| Compound | Space group | Theory | Remark | Volume [Å³/atom] | experiment |
|---|---|---|---|---|---|
| Sb4SiSe8 | F-43m | r2SCAN | - | 29.4 | - |
| TiOsRuSi | F-43m | PET-OMAD-S (machine-learned potential) | - | 13.2 | - |
| UVC<sub>2</sub> | No. 62 | CHGNet 0.3.0 (machine-learned potential) | - | 12.0 | - |
| ZrTiAg | I4mm | EAM (force field) | - | 19.6 | - |
| ordered In<sub>0.4</sub>Al<sub>0.6</sub>P | No. 5 | r2SCAN | - | 22.4 | - |
| CdHfTiO<sub>5</sub> | No. 36 | MACE-MPA-0 (machine-learned potential) | - | 13.8 | - |
| Au4Al | I4/m | EAM (force field) | doubtful: it relaxed to a cell whose proportions differ from the given one's by over 8% | 17.4 | Au4Al (P213): volume = 16.59 Å³/atom (diffraction) |
| TiPd<sub>8</sub> | No. 139 | PBEsol | - | 14.5 | - |
| Ba<sub>2</sub>SrV<sub>3</sub>O<sub>9</sub> | No. 164 | r2SCAN | - | 11.9 | - |
| HgC4N2H4Br2 | C2/m | SevenNet-0 (machine-learned potential) | doubtful: it relaxed to a cell whose proportions differ from the given one's by over 8% | 18.2 | volume = 14.24 Å³/atom (100 K, diffraction) |
| TmVO4 | I41/amd | r2SCAN | - | 13.0 | volume = 12.66 Å³/atom (diffraction) |
| ordered Co<sub>2</sub>VSi<sub>0.5</sub>Ge<sub>1.5</sub> | No. 38 | HSE06 | doubtful: the cell isn't fully relaxed | 14.4 | - |
| Ce2Pd2In | P4/mbm | MACE-MPA-0 (machine-learned potential) | - | 23.5 | - |
| In5Ge | Cmmm | PBEsol | - | 24.2 | - |
| ZrTi<sub>2</sub>Pd<sub>4</sub>Sb<sub>4</sub> | No. 121 | HSE06 | - | 21.4 | - |
| TiMo<sub>3</sub> | No. 65 | r2SCAN+SOC | - | 15.7 | - |
| HfZrMo | No. 107 | PBEsol | - | 19.3 | - |
| Au<sub>2</sub>CuZn<sub>4</sub> | No. 166 | PET-OMat-S (machine-learned potential) | - | 16.4 | - |
| SrNa<sub>2</sub>SeS | No. 12 | BEEF-vdW | - | 27.0 | - |
| ordered Hf<sub>0.5</sub>Zr<sub>0.5</sub>TiAs | No. 63 | PET-MAD-S 1.6 (machine-learned potential) | - | 17.5 | - |
| ordered Mg<sub>0.5</sub>Zn<sub>0.25</sub>Cd<sub>0.25</sub>S | No. 8 | PET-OMat-S (machine-learned potential) | - | 23.1 | - |
| Sr<sub>3</sub>TiSnO<sub>7</sub> | No. 107 | PBEsol | - | 13.5 | - |
| GeO<sub>2</sub> | No. 12 | r2SCAN+rVV10 | - | 9.7 | GeO2 (P42/mnm): volume = 9.22 Å³/atom (diffraction) |
| MnFe<sub>2</sub>Ni<sub>2</sub> | No. 123 | MACE-MPA-0 (machine-learned potential) | doubtful: it relaxed to a cell whose proportions differ from the given one's by over 8% | 11.4 | - |
| Pd<sub>5</sub>CuBi | No. 123 | PET-OMat-S (machine-learned potential) | - | 17.3 | - |
| MnFePd<sub>2</sub>PtNi<sub>3</sub> | No. 47 | PBEsol | - | 12.5 | - |
| Ti4In2C | I41/amd | r2SCAN | - | 16.3 | - |
| Cs<sub>4</sub>MgAs<sub>2</sub> | No. 166 | r2SCAN | - | 49.2 | - |
| Mg<sub>3</sub>La<sub>4</sub>Co<sub>2</sub> | No. 10 | SevenNet-l3i5 (machine-learned potential) | - | 27.0 | - |
| Mg3SeS2 | Pm | r2SCAN | - | 23.7 | - |
| Ti<sub>4</sub>CrPd<sub>3</sub> | No. 123 | MACE-MPA-0 (machine-learned potential) | - | 15.2 | - |
| ordered CdGeP<sub>0.5</sub>Sb<sub>1.5</sub> | No. 5 | MS-PBEl | - | 29.2 | - |